We ran HSE06 on In3Ga4P6As (No. 160) (-1.5% isotropic strain within the (0001) plane) and found that its theoretical minimum direct band gap is 1.609 eV, its strain energy is 5.521 meV/atom and its mean in-plane stress σ_∥ (positive = tensile) is -2.621 GPa.

We ran M05 on Y3Ag4InTe8 (No. 12) and found that its theoretical minimum direct band gap is 1.242 eV.

When ScPdSn (F-43m) (on the lattice of ScNiSn) is calculated with PBEsol, the total EPC strength λ is 0.393 and the electron mean free path at 300 K is 4.912 nm.

We ran r2SCAN on WAl (P4/nmm) and found that its mean atomic volume is 15.3 Å^3/atom.

We ran RPA@PBEsol on RuCo2Ga (No. 225) (remark: doubtful: it includes the strain energy of another functional's geometry) and found that its formation energy from the elements is -0.02 eV per atom.

We ran PBEsol on KYLuF7 (No. 38) and found that its Γ-point frequency of the computational cell's topmost phonon branch is 515.4 cm^-1.

When SrAuAs (P-6m2) (on the lattice of SrAuP) is calculated with HSE06, the theoretical bandgap energy is 0.00 eV.

We ran MS2 on 2H-gallium(III) phosphide (+3% isotropic strain within the (11-20) plane) and found that its theoretical bandgap energy is 1.52 eV. Measurements on GaP (wurtzite, P63mc) find a band gap of 2.13 eV (nanostructure, 4 K).

We ran r²SCAN+D3(BJ)-ATM on CaInO2I (C2/m) and found that its harmonic mean of the directional hole effective masses is 0.953 m_0.

We ran LDA on Al4P3As (No. 38) (remark: doubtful: it includes the strain energy of another functional's geometry) and found that its formation energy from the elements is -0.57 eV per atom.

We ran r2SCAN on HfZr5AuSn (No. 25) and found that its volumetric mass density is 9.214 g/cc, its average nearest-neighbor distance ⟨d_NN⟩ is 2.813 angstrom, its unit-cell parameter a is 5.539 angstrom, its lattice constant b is 5.552 angstrom, its length of lattice vector c is 5.569 angstrom and its mean nearest-neighbour (NN) distance of zirconium for a coordination number of 14 is 3.228 angstrom.

When MoCo5 (No. 189) is calculated with PBEsol+DMFT, the maximum PM-phase persistent d-shell moment is 0.429 μB, the max. instantaneous d moment is 1.777 μB and the mass enhancement m*/m is 1.730.

When Ni2AuAl (No. 123) is calculated with r2SCAN, the bulk resistivity at room temperature is 22.2 μΩ·cm.

When TiAg3 (No. 194) (-2% isotropic strain within the (0001) plane) is calculated with MACE-MPA-0 (machine-learned potential), the mean atomic volume is 17.0 Å^3/atom.

We ran LDA on MgGeN2O8 (No. 12) (remark: doubtful: it includes the strain energy of another functional's geometry) and found that its formation energy from the elements is -1.07 eV per atom.

We ran PBEsol on MgCd3Se2Te2 (No. 35) and found that its theoretical minimum direct band gap is 0.815 eV.

We ran r2SCAN on silver difluoride (No. 14) and found that its density of states within about 0.2 eV of the Fermi energy is 0.432 states/eV per atom.

When KNaSnPbBr6 (No. 146) is calculated with r2SCAN, the mean atomic volume is 35.8 Å^3/atom.

When Hf2Ti2CN (No. 65) is calculated with PET-OMAD-S (machine-learned potential), the isotropic shear modulus μ (Hill approximation) is 123.8 GPa, the aggregate Young's modulus Y (VRH) is 303.3 GPa, the VRH Poisson's ratio is 0.226, the longitudinal acoustic velocity (polycrystalline average) is 6.063 km s⁻¹, the transverse elastic wave velocity in the polycrystal is 3.610 km s⁻¹ and the Debye temperature from elastic constants is 494.2 K.

We ran TASK on LiAgGa2S4 (No. 82) (remark: doubtful) and found that its harmonic mean of the directional hole effective masses is 1.949 m_0.

When Zr2InN (No. 166) is calculated with SCAN, the density of states within about 0.2 eV of the Fermi energy is 0.435 states/eV per atom and the ⟨v_F⟩ is 4.138 10⁵ m/s.

We ran PBEsol on MnAl5 (No. 189) (+1.5% isotropic strain within the (0001) plane) and found that its mean atomic volume is 14.4 Å^3/atom.

We ran PBEsol on Mg5S3Se2 (I-4m2) (remark: doubtful) and found that its harmonic mean of the directional hole effective masses is 1.154 m_0.

When PdNiP (No. 189) is calculated with optPBE-vdW, the formation energy from the elements is -0.40 eV per atom.